{"compound": "monoclinic TiZrMgO₅", "space_group": "#12", "method": "LAK", "remark": "doubtful", "CBM effective mass [m_0]": 3.68}
{"compound": "cubic AsSe", "space_group": "#225", "lab value": "AsSe (P21/c): volume 26.63 Å³/atom (diffraction)", "method": "HSE06 hybrid DFT", "cell volume per atom [Å^3/atom]": 21.0}
{"compound": "YCu4Ga8", "space_group": "C2/m", "method": "HSE06 hybrid DFT", "density of states within about 0.4 eV of the Fermi energy [states/eV per atom]": 0.232}
{"compound": "orthorhombic Ag₇Pt₃", "space_group": "#25", "system": "(110) face, slab thickness = 9.2 Å", "method": "r2SCAN meta-GGA", "avg. NN distance rNN [Å]": 2.782, "geometric slab thickness excluding atomic radii [Å]": 7.165, "min. internuclear distance [Å]": 2.668}
{"compound": "NiCoGe", "system": "(101̄0) surface slab, slab thickness of about 11 Å, indexed in the ordered cell, Co atoms nearest the surface replaced with Pt", "method": "DFT-LDA", "density of states within about 0.2 eV of the Fermi energy [states/eV per atom]": 0.917, "largest single-site spin moment (m_max) [Bohr magnetons]": 0.001}
{"compound": "tetragonal Al₄Co₂Ru₃Nb", "space_group": "#99", "system": "(110) face, slab thickness = 6.4 Å", "method": "HISS", "remark": "doubtful: it includes the strain energy of another functional's geometry", "surface energy per unit area [J/m²]": 2.49}
{"compound": "tetragonal VHf₄N₄", "space_group": "#87", "system": "(100) face, slab thickness = 3.4 Å", "method": "r2SCAN+SOC", "computed energy band gap [eV]": 0.00}
{"compound": "orthorhombic Y₄S₃O₄", "space_group": "#38", "system": "neutral point defect Vac_{Y} (site 2 of 3), supercell of 33 atoms", "method": "DFT (PBEsol)", "computed widest DOS gap near the Fermi level EF [eV]": 1.187, "computed gap between the highest occupied and lowest unoccupied levels [eV]": 0.046}
{"compound": "monoclinic ordered As₂Te₁.₅S₁.₅", "space_group": "#8", "method": "rev-vdW-DF2", "remark": "doubtful", "CBM effective mass [m_0]": 0.21}
{"compound": "tetragonal ZnAu₂At₄", "space_group": "#111", "system": "point defect Pt_{Au}, sublattice concentration 1/8", "method": "r2SCAN meta-GGA", "substitutional energy [eV]": 1.35}
{"compound": "orthorhombic CoPTe", "space_group": "#61", "method": "SOGGA", "formation energy from the elements [eV per atom]": -0.45}
{"compound": "tetragonal URb₂O₄", "space_group": "#139", "system": "(100) face, slab thickness = 6.5 Å", "method": "HSE06 hybrid DFT", "surface energy per unit area [J/m²]": 0.55}
{"compound": "triclinic Nb₄VO₁₂", "space_group": "#1", "system": "point defect Mo_{Nb} (site 2 of 4), sublattice concentration 1/8", "method": "r2SCAN+D3(BJ)-ATM", "substitutional energy [eV]": 3.17}
{"compound": "V5Ru6Zn", "space_group": "Cmmm", "method": "DFT (PBEsol)", "cell volume per atom [Å^3/atom]": 13.1}
{"compound": "MgNiZn11", "space_group": "P-1", "system": "Ga substituting for Zn (next to 10 Zn), 1 in 22", "method": "DFT (PBEsol)", "substitutional energy [eV]": 0.24}
{"compound": "Y2Ge3N4O3", "space_group": "P-421m", "system": "(100) surface, 7.8 Å film", "method": "r2SCAN meta-GGA", "electron affinity χ [eV]": 3.63}